First-principles data

In the lab, unstrained BaCoSO (orthorhombic, BaZnSO type, Cmcm) shows an ordered moment of 2.75 μB (for Co, neutron powder diffraction).
Task: estimate the DFT-PBE result for BaCoSO in Cmcm (-1% biaxial strain in the (100) plane).
Answer: density of states within about 0.2 eV of the Fermi level 0.504 states/eV per atom, largest spin moment on one atom 2.206 μB, energy relative to the unstrained cell 1.605 meV/atom and mean in-plane stress, positive in tension -1.315 GPa

Q: What does DFT-PBEsol give for YSc2InP4 in I4/mmm?
A: The lowest optical phonon at the zone centre (negative if imaginary) is 16.62 cm⁻¹.

Q: What does DFT-PBEsol give for CoPdNi<sub>2</sub>Si<sub>8</sub> in Cm?
A: The volume is 13 Å³/atom.

Q: What does DFT-PBE give for MgHfSi<sub>2</sub>O<sub>7</sub> in C2?
A: The volume is 12 Å³/atom.

In the lab, CsCl (Fm-3m) at ambient pressure shows a volume of 43.24 Å³/atom (diffraction).
Task: estimate the DFT (r2SCAN) result for rock-salt cesium chloride (under 4 GPa pressure).
Answer: volume 36 Å³/atom

Task: estimate the DFT-PBE result for CrCoB8 in C2/m.
Answer: density of states within about 0.2 eV of the Fermi level 0.332 states/eV per atom

Task: estimate the DFT-PBEsol result for Si5C4Ge in Cm (+2.4% biaxial strain in the (001) plane) (remark: doubtful).
Answer: energy relative to the unstrained cell 13.11 meV/atom

Task: estimate the DFT-PBE result for Pt3Cd3Ga2 in Pm.
Answer: density of states within about 0.2 eV of the Fermi level 0.416 states/eV per atom